VCo$_{2}$Ga$_{3}$ (#123), neutral antisite Co on the vanadium sublattice (Co$_\text{V}$), calculated in a cell of 24 atoms by WC (remark: doubtful: the run may have ended in a false, metastable or unconverged electronic or spin state) => D(E) averaged from about 0.4 eV below to about 0.4 eV above E$_{F}$ 0.786 states/eV per atom, total spin magnetic moment of the cell 0.001 μB, largest on-site spin moment 0.000 μB
TiCo$_{6}$P$_{4}$ (#187), substitutional Cl impurity at the P site (Cl$_\text{P}$) (6-fold site), substitution level 1/12 by DFT (PBEsol) => D(E) averaged from about 0.4 eV below to about 0.4 eV above E$_{F}$ 0.852 states/eV per atom
L12 CrPt$_{3}$ (#221), substitutional Au impurity at the Cr site (Au$_\text{Cr}$), 12.5% Au doping by v2-sregTM => D(E) averaged from about 0.4 eV below to about 0.4 eV above E$_{F}$ 1.042 states/eV per atom, near-E$_{F}$ spin polarization 47.38 %, total spin magnetic moment of the cell 18.63 μB, largest on-site spin moment 2.851 μB
La$_{3}$ZrO (#221) by HSE06 hybrid DFT => D(E) averaged from about 0.4 eV below to about 0.4 eV above E$_{F}$ 0.810 states/eV per atom
HfNbAu (#129), neutral antisite Hf on the Nb sublattice (Hf$_\text{Nb}$), calculated in a cell of 24 atoms by DFT (PBEsol) => D(E) averaged from about 0.4 eV below to about 0.4 eV above E$_{F}$ 0.770 states/eV per atom
D019 Mn$_{3}$Sn by DFT-LDA => D(E) averaged from about 0.4 eV below to about 0.4 eV above E$_{F}$ 0.974 states/eV per atom, near-E$_{F}$ spin polarization -40.83 %, largest on-site spin moment 3.594 μB; vs experiment: ordered moment 3 μB (hexagonal, AB-stacked breathing kagome, for Mn, neutron diffraction)
MgZnBi, substitutional Sb impurity at the Bi site (Sb$_\text{Bi}$) in a sheet, substitution level 1/8 by DFT (PBEsol) => D(E) averaged from about 0.4 eV below to about 0.4 eV above E$_{F}$ 0.231 states/eV per atom
Ta$_{2}$Cr (#139), substitutional Sb impurity at the Cr site (Sb$_\text{Cr}$), substitution level 1/9 by OFR2 => D(E) averaged from about 0.4 eV below to about 0.4 eV above E$_{F}$ 0.894 states/eV per atom
ScIn$_{2}$Hf$_{4}$N$_{7}$ (#12) by r2SCAN+SOC => D(E) averaged from about 0.4 eV below to about 0.4 eV above E$_{F}$ 0.161 states/eV per atom
Pt$_{3}$GaO$_{8}$ (#166), substitutional Hg impurity at the Ga site (Hg$_\text{Ga}$), substitution level 1/4 by HSE03 => D(E) averaged from about 0.4 eV below to about 0.4 eV above E$_{F}$ 0.476 states/eV per atom
In$_{2}$Se (#164), substitutional Cd impurity at the In site (Cd$_\text{In}$), substitution level 1/18 by OFR2 (remark: doubtful) => D(E) averaged from about 0.4 eV below to about 0.4 eV above E$_{F}$ 0.277 states/eV per atom
Ca$_{3}$Cu$_{2}$ (#127) by HSE12 => D(E) averaged from about 0.4 eV below to about 0.4 eV above E$_{F}$ 0.534 states/eV per atom
HfZr$_{2}$TaN$_{4}$ (#187), neutral antisite Zr on the Hf sublattice (Zr$_\text{Hf}$), calculated in a cell of 32 atoms by DFT (PBEsol) => D(E) averaged from about 0.4 eV below to about 0.4 eV above E$_{F}$ 0.325 states/eV per atom
Ni$_{6}$AgIn$_{4}$Bi (#44), substitutional Au impurity at the Ni site (Au$_\text{Ni}$) (site 1 of 2), substitution level 1/18 by vdW-DF3-opt1 => D(E) averaged from about 0.4 eV below to about 0.4 eV above E$_{F}$ 0.544 states/eV per atom
HfSn$_{3}$S$_{4}$Se$_{2}$Te$_{2}$ (#8) by r2SCAN+D3(BJ) => D(E) averaged from about 0.4 eV below to about 0.4 eV above E$_{F}$ 0.192 states/eV per atom, mixing energy relative to Hf$_{2}$S$_{2}$SeTe and Sn$_{2}$S$_{2}$SeTe in the Pm structure 31.52 meV/atom
Co2PdNi (P3m1) by DFT (PBEsol) (remark: doubtful: the average over energy may be far from the value at the Fermi level itself, and can even change the other way) => D(E) averaged from about 0.4 eV below to about 0.4 eV above E$_{F}$ 1.115 states/eV per atom